Computed values

Crystal & Space group & System & experiment & Functional & Result \\
\hline
TlSe-type InGaTe2 & I4/mcm & under biaxial strain of +1% in the (110) plane & - & HISS & theoretical minimum vertical band gap 0.369 eV; E_strained − E_unstrained 1.141 meV/atom; direction-averaged in-plane stress σ_ip (positive for tension) 0.579 GPa \\
SnZnSe2 & R3m & - & - & r2SCAN0 & theoretical minimum vertical band gap 1.883 eV \\
ScGaAlN3 & Imm2 & - & - & B1WC & theoretical minimum vertical band gap 3.251 eV \\
Rb2TiCl2I4 & C2/m & - & - & DD-r2SCANH & theoretical minimum vertical band gap 2.732 eV \\
wurtzite zinc selenide & - & under biaxial strain of -1.5% in the (10-10) plane & unstrained ZnSe (wurtzite, P63mc): band gap = 2.83 eV & HSE06 & theoretical minimum vertical band gap 2.522 eV \\
Sc2InYN4 & R3m & - & - & evGW0@r2SCAN & theoretical minimum vertical band gap 2.559 eV \\
spinel cadmium aluminate & - & under +3% shear between [110] and [001] & - & GW (G₀W₀@HSE06) & theoretical minimum vertical band gap 5.194 eV \\
wurtzite MgTe & P63mc & +3% biaxial strain in the (0001) plane & unstrained MgTe (β, wurtzite, P63mc): band gap = 3.49 eV (direct) & r²SCAN & theoretical minimum vertical band gap 2.794 eV \\
CsRbGeBr4 & I4mm & under biaxial strain of +1% in the (110) plane & - & HSEsol & theoretical minimum vertical band gap 1.680 eV \\
Sc2GaN3 & C2/c & in the Sc2InN3 lattice & - & evGW0@r2SCAN & theoretical minimum vertical band gap 2.396 eV \\
Al4PAs2Sb & I-42m & +3% strain along [100], no Poisson relaxation & - & SCAN & theoretical minimum vertical band gap 1.395 eV \\
Al3P2As & P3m1 & - & - & PBEsol & theoretical minimum vertical band gap 2.356 eV \\
Sr4SbCl5 & Immm & - & - & rMS-RPBEl & theoretical minimum vertical band gap 1.964 eV \\
Cu2ZnSiS4 (copper zinc silicon sulfide) & Pmn21 & - & smallest direct gap = 3.32 eV (wurtz-stannite, 300 K) & HSE06 & theoretical minimum vertical band gap 2.715 eV \\
BaSnS3 & C2/m & - & - & HSEsol & theoretical minimum vertical band gap 1.545 eV \\
CuAu-ordered copper aluminum diselenide & - & - & CuAlSe2 (I-42d): band gap = 2.67 eV (direct) & rVV10 & theoretical minimum vertical band gap 0.742 eV \\
K2CuIrH6 & P-3m1 & - & - & LDA+SOC & theoretical minimum vertical band gap 1.651 eV \\
zinc-blende AlAs & F-43m & +1.5% biaxial strain in the (110) plane & unstrained AlAs (cubic, F-43m): smallest direct gap = 2.95 eV & HSE06 & theoretical minimum vertical band gap 2.562 eV \\
Al5AsSb4 & R3m & at 6 GPa & - & HSEsol & theoretical minimum vertical band gap 1.352 eV \\
KIrS2 & R3m & -1.5% [0001] uniaxial strain & - & HSE06 & theoretical minimum vertical band gap 2.451 eV; E_strained − E_unstrained 1.296 meV/atom; applied uniaxial stress (σ > 0 for tension) -1.385 GPa \\
Y2Ge2O7 (yttrium pyrogermanate) & C2/m & - & - & GW (G₀W₀@r2SCAN) & theoretical minimum vertical band gap 6.483 eV \\
CO2 & Ibam & - & - & HSE06 & theoretical minimum vertical band gap 8.547 eV \\
Cu2ZnSiSe2Te2 & Fmm2 & +2% uniaxial strain along [001] & - & HISS & theoretical minimum vertical band gap 1.373 eV; E_strained − E_unstrained 1.578 meV/atom; applied uniaxial stress (σ > 0 for tension) 1.084 GPa \\
Li2LaScTe4 & P2/m & - & - & HISS & theoretical minimum vertical band gap 1.792 eV \\
AlBN2 & P-4m2 & under biaxial strain of -1% in the (001) plane & - & mTASK & theoretical minimum vertical band gap 4.553 eV \\
HfAuIn & F-43m & +2% (001) biaxial strain, out-of-plane dimension fixed & - & MS2 & theoretical minimum vertical band gap 0.714 eV \\
Mg2CdN2 & C2/m & in the Mg2ZnN2 lattice & - & HSE06 & theoretical minimum vertical band gap 2.136 eV \\
ZnO & F-43m & -1.6% biaxial strain in the (110) plane & unstrained ZnO (zinc blende, F-43m): band gap = 3.27 eV & HSE06 & theoretical minimum vertical band gap 2.226 eV \\
In3AlP3Sb & R3m & - & - & HSE06 & theoretical minimum vertical band gap 0.155 eV \\
SrCO3 (strontium carbonate) & R3m & - & - & MS0 & theoretical minimum vertical band gap 5.379 eV \\
HgZn4Te5 & I-4m2 & under +1.2% shear between [100] and [001] & - & r²SCAN & theoretical minimum vertical band gap 1.127 eV \\
CuAlS2 & P63/mmc & +1.2% uniaxial strain along [11-20] & unstrained CuAlS2 (I-42d): band gap = 3.49 eV (300 K, optical) & HSE06 & theoretical minimum vertical band gap 2.737 eV \\